Calculated properties

CdSnO₂ (space group #99) (P = 1 GPa) was studied in rev-vdW-DF2, where its atomic volume equals 18.3 Å^3/atom.

Within GGA-PBEsol, Ga₁₂Zr (space group #225) is found to have an atomic volume of 21.9 Å^3/atom.

Within LDA, HfSiO₄ (space group #46) is found to have an atomic volume of 24.6 Å^3/atom. In the lab, HfSiO4 (I41/amd) shows a volume of 10.73 Å³/atom (diffraction).

InAgRb₂F₆ (space group #225) was studied in r²SCAN, where its atomic volume equals 17.5 Å^3/atom.

ReV₃ (space group #123) was studied in r²SCAN, where its atomic volume equals 13.5 Å^3/atom.

Within optB88-vdW, ordered WSe₀.₅Te₁.₅ (space group #11) is found to have an atomic volume of 26.3 Å^3/atom.

Ni2PbSb3O8 (space group Ama2) was studied in PBE+U, where its atomic volume equals 15.8 Å^3/atom.

GeO₂ (space group #12) was studied in rigid-ion Morse (force field) (remark: doubtful: it relaxed to a cell whose proportions differ from the given one's by over 8%), where its atomic volume equals 11.3 Å^3/atom. Experimentally, GeO2 (P42/mnm) has a volume of 9.20 Å³/atom (diffraction).

Al₈Cu₄Sc (space group #139) was studied in GGA-PBE, where its atomic volume equals 15.0 Å^3/atom.

Within r2SCAN+D3(BJ), BaAlSi (space group P-6m2) (-1% biaxial strain in the (0001) plane) is found to have an atomic volume of 27.2 Å^3/atom.

ZrNF (space group #216) was studied in r²SCAN, where its atomic volume equals 11.6 Å^3/atom.

Within GGA-PBE, Ni₁₃Tm₄C₄ (space group #65) is found to have an atomic volume of 12.7 Å^3/atom.